Computed values

formula & space group & case & functional & remark & computed smallest direct gap [eV] & lab value \\
\hline
Li$_2$TaSbO$_6$ & R3 & under biaxial strain of +0.5% in the (0001) plane & DFT (PBE) & - & 3.581 & - \\
WMoSe$_3$Te & P3m1 & -4.5% strain applied along the [1-100] axis & HSE06@PBE & - & 1.587 & - \\
In7P4As3 & Cm & - & PBE0 & - & 1.617 & - \\
TiSiC2 & P3m1 & +1.6% biaxial strain in the (11-20) plane, other dimensions held & HSE06 hybrid DFT & - & 1.722 & - \\
B1 PbTe & - & - & GW (G₀W₀@PBE) & - & 0.989 & smallest direct gap = 0.32 eV (rocksalt, 300 K) \\
CsCl-type TlBr & Pm-3m & - & PBE0 & - & 3.295 & smallest direct gap = 3.02 eV (CsCl structure, 4.2 K, X6+ to X6-) \\
ScInN2 & Cm & - & GW (G₀W₀@PBEsol) & - & 2.201 & - \\
zinc sulfide (ZnS) & P6$_3$mc & input structure in space group P63mc & HSE06@PBE & - & 3.412 & ZnS (zincblende, F-43m): band gap = 3.66 eV (300 K, direct) \\
titanium oxide (TiO$_2$) & P4$_2$/nmc & - & GW (G₀W₀@LDA) & - & 3.918 & TiO2 (anatase, I41/amd): smallest direct gap = 3.5 eV \\
BN & Fm-3m & - & HSE06@PBE & - & 7.330 & BN (hexagonal (layered), P63/mmc): smallest direct gap = 6.42 eV (film, 300 K, photocurrent excitation spectroscopy) \\
gold chloride (AuCl) & - & 2D form, under an in-plane biaxial strain of -1% & HSE06 hybrid DFT & - & 3.399 & - \\
SnSi2Ge3 & P3m1 & +0.5% biaxial strain in the (0001) plane & r²SCAN+rVV10 & doubtful: the gap is so narrow that the bands may be crossed or inverted & 0.116 & - \\
KBrF4 & I4/mcm & - & HSE06@PBE & - & 5.052 & - \\
wurtzite GaN & - & -0.5% strain applied along the [0001] axis & HSE06@PBE & - & 3.245 & unstrained GaN (wurtzite, P63mc): band gap = 3.4 eV (optical) \\
magnesium cadmium zinc telluride (Mg$_3$CdZn$_4$Te$_8$) & Pm & - & mBJ & - & 2.311 & - \\
hafnium zinc oxide (HfZnO$_3$) & R32 & +2.25% strain applied along the [0001] axis & TPSS & - & 3.712 & - \\
vanadium oxide (V$_2$O$_5$) & - & 2D form & HSE06 hybrid DFT & - & 3.964 & - \\
tantalum oxide (Ta$_2$O$_5$) & Pmmn & pressurized to 12 GPa & HSE06@PBE & - & 4.596 & Ta2O5 (Amm2) at ambient pressure: band gap = 4.0 eV (powder, diffuse reflectance) \\
Al$_4$TeSe$_2$S & P3m1 & - & r²SCAN+D3(BJ) & - & 1.816 & - \\
zinc tungsten oxide (ZnWO$_4$) & P2/c & +1% biaxial strain in (001), no Poisson relaxation & HSE06@PBE & - & 4.688 & - \\
MgCdGe$_2$O$_4$ & P4mm & - & DFT-LDA & - & 0.863 & - \\
LaYAl2O6 & P4/mmm & at 5 GPa & r2SCAN meta-GGA & - & 4.076 & - \\
Hf$_3$GeO$_8$ & P-4m2 & lattice parameters set to Hf$_3$SnO$_8$ values & DFT (PBEsol) & - & 0.964 & - \\
Mo$_2$S$_3$Se & P3m1 & -1% strain applied along the [1-100] axis & HSE06@PBE & - & 2.002 & - \\
1T-SnSSe & - & - & PBE+D3(BJ) & - & 1.225 & - \\
Cu$_2$ZnSnS$_3$Se & P1 & +2.4% strain applied along the [010] axis & PBE0 & - & 1.841 & - \\
PbSiC$_2$ & P3m1 & - & DFT-LDA & - & 0.469 & - \\
ZrO2 & Pca21 & -2% biaxial strain in the (001) plane & vdW-DF-cx & - & 3.849 & unstrained ZrO2 (monoclinic, P21/c): smallest direct gap = 5.3 eV (electron energy loss spectroscopy) \\
anti-K2NiF4-type Ba$_4$As$_2$O & - & +2.4% biaxial strain in (100), no Poisson relaxation & PBE+D3(BJ) & - & 0.634 & - \\
NaCuO2 & Cmcm & - & r2SCAN meta-GGA & - & 1.148 & - \\
SiO$_2$ & I4$_1$/amd & - & PBE0@PBE & - & 9.699 & SiO2 (P42/mnm): optical gap = 8.75 eV (single crystal, 290 K, optical absorption threshold) \\
Sn$_2$SiGe$_3$N$_8$ & Cm & - & GLLB-SC & - & 2.214 & - \\